Simulation summary

iodargyrite (silver iodide), r2SCAN+rVV10 optimized structure
functional: TASK
computed band gap E_g: 2.95 eV
measured: band gap 2.8 eV (wurtzite, 300 K)

tetragonal KAg2PS4 (space group I-42m), structure from r2SCAN relaxation
functional: B3LYP
computed band gap E_g: 2.57 eV
measured: band gap 2.92 eV (powder, optical absorption edge)

β-lead fluoride
functional: r²SCANh
computed band gap E_g: 5.68 eV
measured: band gap 5.0 eV (cubic)

orthorhombic potassium trihydrogen selenite (KH3Se2O6) (space group Pbcn)
functional: vdW-DF2
computed band gap E_g: 4.16 eV
measured: optical gap 4.88 eV (single crystal, 293 K, optical absorption edge)

monoclinic CsInTe2 (space group C2/c), r2SCAN+rVV10 optimized structure
functional: r²SCANh
computed band gap E_g: 2.45 eV
measured: CsInTe2 (I4/mcm): band gap 2.16 eV

tetragonal potassium superoxide (space group I4/mmm)
functional: HSEsol
computed band gap E_g: 2.13 eV

α-potassium lutetium tungstate
functional: HSEsol
computed band gap E_g: 5.06 eV

geversite (platinum diantimonide), structure from r2SCAN relaxation
functional: HSE06 with spin-orbit coupling
computed band gap E_g: 0.10 eV
measured: band gap 0.1 eV

cyanospinel potassium tetracyanocadmate
functional: PBE0
computed band gap E_g: 8.49 eV

rutile chromium dioxide (space group P42/mnm)
functional: B3LYP
computed band gap E_g: 0.00 eV

cubic strontium aluminum niobate (Sr2AlNbO6) (space group Fm-3m)
functional: HSEsol
computed band gap E_g: 4.61 eV

diamond cubic Si (space group Fd-3m), on the r2SCAN structure
functional: TASK
computed band gap E_g: 1.02 eV
measured: band gap 1.12 eV (diamond cubic, 300 K, absorptance spectroscopy with Tauc analysis)

zinc-blende CdTe (space group F-43m), on the r2SCAN+rVV10 structure
functional: DD-r²SCANH with spin-orbit coupling
computed band gap E_g: 1.59 eV
measured: band gap 1.5 eV (bulk)

rhombohedral Na2SrGeS4 (space group R3c)
functional: LAK
computed band gap E_g: 3.37 eV
measured: band gap 3.8 eV (powder, optical absorption edge)

cubic gadolinium arsenide (GdAs) (space group Fm-3m), r2SCAN+rVV10 optimized structure
functional: LAK
computed band gap E_g: 0.00 eV

rhombohedral tetracesium lead hexabromide, r2SCAN+rVV10 optimized structure
functional: CAM-B3LYP
computed band gap E_g: 7.42 eV
measured: optical gap 3.6 eV (powder, 295 K, diffuse reflectance)

orthorhombic ScSI (space group Pmmn)
functional: DFT-PBE
computed band gap E_g: 1.78 eV

monoclinic sodium iridate (Na2IrO3) (space group C2/m)
functional: rVV10
computed band gap E_g: 0.00 eV
measured: band gap 0.34 eV (monoclinic layered honeycomb, single crystal, 130 K, angle-integrated photoemission with in-situ potassium deposition)

K2Sn2S5 (space group C2/c)
functional: PBE0
computed band gap E_g: 3.11 eV
measured: band gap 2.36 eV (monoclinic)

Tm2S3 (space group Ia-3)
functional: HSE06+D3
remark: 4f levels left out
computed band gap E_g: 3.08 eV
measured: Tm2S3 (cubic): band gap 2.43 eV

orthorhombic BaHgSe2 (space group Pmc21), r2SCAN+rVV10 optimized structure
functional: DD-r²SCANH with spin-orbit coupling
computed band gap E_g: 1.73 eV
measured: band gap 1.56 eV (optical diffuse reflectance spectroscopy)

half-Heusler ErPdBi
functional: vdW-DF-cx
remark: 4f levels left out
computed band gap E_g: 0.00 eV

skutterudite rhodium triantimonide
functional: OFR2
computed band gap E_g: 0.00 eV

rhombohedral beryllium silicate (Be2SiO4) (space group R-3)
functional: rev-vdW-DF2
computed band gap E_g: 5.79 eV
measured: band gap 8.5 eV (single crystal, 300 K, estimate from VUV reflection and luminescence excitation spectra)